compound; symmetry; functional; remark; volume per atom [Å³ per atom]; measured
NiAs-type MoN; P63/mmc; GGA-PBEsol; -; 9.8; MoN (P63mc): volume = 10.01 Å³/atom (diffraction)
β-Zn2V2O7; C2/m, monoclinic; GGA-PBE; doubtful: it relaxed to a cell whose proportions differ from the given one's by over 8%; 13.0; volume = 12.71 Å³/atom (diffraction)
alpha-PbO2-type SnO2; Pbcn; SevenNet-0+D3(BJ) (machine-learned potential); -; 12.2; SnO2 (P42/mnm): volume = 11.91 Å³/atom (diffraction)
Cs5AgSeS2; Cm; PET-OMAD-S+D3(BJ) (machine-learned potential); -; 36.5; -